Simulation summary

At the bond-order (force field) level, wurtzite CdTe [P63mc] shows a mean atomic volume of 34.1 Å³/atom. In the lab, CdTe (F-43m) shows a volume of 34.01 Å³/atom (diffraction).
At the PET-MAD-S 1.6 (machine-learned potential) level, InAg2Sb [P-6m2] shows a mean atomic volume of 23.2 Å³/atom.